Compound & Symmetry & System & Functional & Remark & Result & measured \\
\hline
hcp Co & P63/mmc & -0.8% biaxial strain in the (0001) plane & PBEsol & - & density of states within about 0.2 eV of the Fermi level 0.834 states/eV per atom; spin polarisation near the Fermi level -63.65 %; largest spin moment on one atom 1.649 μB; energy relative to the unstrained cell 2.324 meV/atom; mean in-plane stress, positive in tension -4.368 GPa & unstrained Co (P63/mmc): ordered moment 1.71 μB (powder, for Co) \\
sodium lithium niobium selenide NaLiNb$_{2}$Se$_{6}$ & R32, #155 & at 6 GPa & r2SCAN & doubtful & density of states within about 0.2 eV of the Fermi level 0.156 states/eV per atom & - \\
antiperovskite MnFe$_{3}$N & - & -1% uniaxial strain along [110] & TPSS & - & density of states within about 0.2 eV of the Fermi level 0.606 states/eV per atom; spin polarisation near the Fermi level -42.67 %; largest spin moment on one atom 3.639 μB & - \\
SiGa & F-43m & - & RPBE & - & density of states within about 0.2 eV of the Fermi level 0.643 states/eV per atom; mean Fermi velocity 7.006 10⁵ m/s & - \\
Te & C2/m & - & PW91 & doubtful & density of states within about 0.2 eV of the Fermi level 0.261 states/eV per atom & - \\
BiSbO$_{4}$ & P$\bar{4}$m2, #115 & at 4 GPa & PBE & doubtful & density of states within about 0.2 eV of the Fermi level 0.223 states/eV per atom & - \\
L10 FeNi & - & +2% biaxial strain in the (001) plane, other dimensions held & LDA (VWN) & - & density of states within about 0.2 eV of the Fermi level 0.697 states/eV per atom; mean Fermi velocity 4.285 10⁵ m/s; spin polarisation near the Fermi level -37.41 %; largest spin moment on one atom 2.563 μB & unstrained Fe0.5Ni0.5 (alloy, Fm-3m): ordered moment 2.6 μB (for Fe, neutron diffraction and magnetometry) \\
titanium zirconium nitride TiZrN$_{2}$ & P$\bar{6}$m2, #187 & on the lattice of HfZrN2 & r2SCAN & - & density of states within about 0.2 eV of the Fermi level 0.564 states/eV per atom; mean Fermi velocity 2.786 10⁵ m/s; spin polarisation near the Fermi level 24.94 %; largest spin moment on one atom 0.596 μB & - \\
cubic perovskite CaMoO$_{3}$ & Pm$\bar{3}$m, #221 & on the lattice of SrMoO3 & PBEsol & - & density of states within about 0.2 eV of the Fermi level 0.359 states/eV per atom & - \\
HfVSe$_{2}$Te$_{2}$ & - & two-dimensional crystal, on the lattice of HfTaSe2Te2 & PBE & - & density of states within about 0.2 eV of the Fermi level 0.469 states/eV per atom; spin polarisation near the Fermi level 67.31 %; largest spin moment on one atom 1.850 μB & - \\
B2 CoAl & Pm$\bar{3}$m, #221 & at 10 GPa & PBE & - & density of states within about 0.2 eV of the Fermi level 0.359 states/eV per atom & - \\
rubidium copper sulfide Rb$_{2}$Cu$_{3}$S$_{4}$ & Fmmm, #69 & - & rSCAN & - & density of states within about 0.2 eV of the Fermi level 0.863 states/eV per atom & - \\